TaTi [No. 129], under biaxial strain of -1.5% in the (100) plane
functional: PBEsol
near-Fermi-level density of states (DOS, window half-width ≈ 0.2 eV): 1.802 states/eV per atom
average electron speed at the Fermi level: 3.357 10⁵ m/s
energy relative to the unstrained structure: 4.864 meV atom⁻¹
half-trace of the in-plane stress tensor (compression negative): -2.555 GPa

InNiSb [No. 216]
functional: MS2
near-Fermi-level density of states (DOS, window half-width ≈ 0.2 eV): 0.350 states/eV per atom
average electron speed at the Fermi level: 7.125 10⁵ m/s

Zn3In2Se6 [No. 146], uniaxial [11-20] strain of +0.75%
functional: MACE-MPA-0 (machine-learned potential)
volume: 26.9 Å³ per atom

Ca4PbBi2O2 [No. 25]
functional: LAK
volume: 26.0 Å³ per atom

C3H6MoN2O6 [P21/m]
functional: HSE06
remark: doubtful: it includes the strain energy of another functional's geometry
E_f: -0.51 eV atom⁻¹

MgHgZnS3 [No. 156]
functional: PBEsol
bulk elastic modulus: 64 GPa

Y3Co2Sn3 [No. 12], under biaxial strain of -2.25% in the (001) plane
functional: r²SCAN
longest Sn bond length in the first coordination shell: 3.421 Å
strain along the (001) plane normal: 1.730 %

MgSnN2 [No. 8]
functional: RPA@r2SCAN
E_f: -0.43 eV atom⁻¹

ZrTa3Zn2 [No. 42]
functional: PBEsol
calculated VBM–CBM gap: 0.00 eV

CsKTi2O12I2 [No. 5], under biaxial strain of +2.4% in the (001) plane, other dimensions fixed
functional: PBEsol
calculated direct band gap: 1.771 eV

Ta4CoFe3 [No. 123]
functional: HSE06
calculated VBM–CBM gap: 0.00 eV

FeAsP [No. 10], lattice fixed to that of RuAsP
functional: HSE06
calculated direct band gap: 1.637 eV

BaMgSn2O6 [R3]
functional: MACE-MPA-0 (machine-learned potential)
C44: 32.56 GPa
Poisson's ratio ν_H in the Hill approximation: 0.302
polycrystalline longitudinal elastic wave velocity v_l: 5.452 km/s
transverse sound velocity v_t of the polycrystalline aggregate: 2.903 km/s
Debye characteristic temperature from elastic data: 403.3 K

Sc4Rh3Cu [No. 123]
functional: MACE-MPA-0 (machine-learned potential)
C44: 48.43 GPa
Poisson's ratio ν_H in the Hill approximation: 0.314
polycrystalline longitudinal elastic wave velocity v_l: 5.195 km/s
transverse sound velocity v_t of the polycrystalline aggregate: 2.705 km/s
Debye characteristic temperature from elastic data: 351.0 K

Mo4SnSTe9 [No. 8]
functional: HISS
calculated VBM–CBM gap: 0.00 eV

CH7N7O4 [Pc], -2% biaxial strain in the (001) plane
functional: HSE06+D3(BJ)
remark: doubtful: the cell isn't fully relaxed
volume: 9.2 Å³ per atom
measured: unstrained CH7N7O4 (Pc): volume 9.59 Å³/atom (293 K, diffraction)